Calculated properties

With vdW-DF2, we obtain for Eu (space group Im-3m, cubic) a mean atomic volume of 43.4 Å³ per atom.
As measured, Li2Pt3B (P4332) has a volume of 12.84 Å³/atom (diffraction). With vdW-DF3-opt2, we obtain for Li2Pt3B (space group P4_332, cubic) a mean atomic volume of 13.1 Å³ per atom.
In experiments on BaZrO3 (Pm-3m), the volume is 14.73 Å³/atom (diffraction). With r2SCANh, we obtain for cubic perovskite BaZrO3 a mean atomic volume of 14.8 Å³ per atom.
Experimentally, As2S3 (P21/c) has a volume of 23.38 Å³/atom (diffraction). With LAK, we obtain for orpiment (As2S3) (space group P2_1/c, monoclinic) a mean atomic volume of 26.9 Å³ per atom.
Experiment gives Cd3As2 (I41/acd) a volume of 25.36 Å³/atom (100 K, diffraction). Calculations on alpha-Cd3As2 (space group I4_1/acd, tetragonal) with RPBE yield a mean atomic volume of 28.1 Å³ per atom.
Experimentally, CeRu2Si2 (I4/mmm) has a volume of 17.15 Å³/atom (diffraction). Calculations on CeRu2Si2 (space group I4/mmm, tetragonal) with optB88-vdW yield a mean atomic volume of 17.2 Å³ per atom.
With HSEsol, we obtain for ordered scheelite-type Bi3FeMo2O12 a mean atomic volume of 13.4 Å³ per atom.
Experimentally, LiYF4 (I41/a) has a volume of 11.93 Å³/atom (diffraction). With DFT-PBEsol, we obtain for LiYF4 (space group I4_1/a, tetragonal) a mean atomic volume of 11.8 Å³ per atom.
Measurements on CsCdAuS2 (Cmme) find a volume of 27.93 Å³/atom (diffraction). With revTPSS, we obtain for CsCdAuS2 (space group Cmme) a mean atomic volume of 28.1 Å³ per atom.
Experimentally, BaCoF4 (Cmc21) has a volume of 15.11 Å³/atom (296 K, diffraction). With HSEsol, we obtain for BaCoF4 (space group Cmc2_1, orthorhombic) a mean atomic volume of 14.6 Å³ per atom.
Experimentally, PbCO3 (Pnma) has a volume of 13.54 Å³/atom (diffraction). With rVV10, we obtain for aragonite-type PbCO3 a mean atomic volume of 13.8 Å³ per atom.
As measured, Tl2TeBr6 (P4/mnc) has a volume of 33.10 Å³/atom (diffraction). With optB86b-vdW, we obtain for Tl2TeBr6 (space group P4/mnc, tetragonal) a mean atomic volume of 32.7 Å³ per atom.
Calculations on AuBe5-type ZrNi5 (space group F-43m, cubic) with HSE06+D3 yield a mean atomic volume of 11.9 Å³ per atom.
Calculations on CdCl2-type NiI2 (space group R-3m, rhombohedral) with revPBE (remark: it relaxed far from the starting structure) yield a mean atomic volume of 43.8 Å³ per atom.
Experiment gives Cs2CdGe3S8 (P212121) a volume of 28.32 Å³/atom (293 K, diffraction). Calculations on Cs2CdGe3S8 (space group P212121) with vdW-DF2 yield a mean atomic volume of 31.3 Å³ per atom.
Measurements on Bi2Ge3O9 (P63/m) find a volume of 14.86 Å³/atom (diffraction). With rev-vdW-DF2, we obtain for Bi2Ge3O9 (space group P6_3/m, hexagonal) a mean atomic volume of 15.1 Å³ per atom.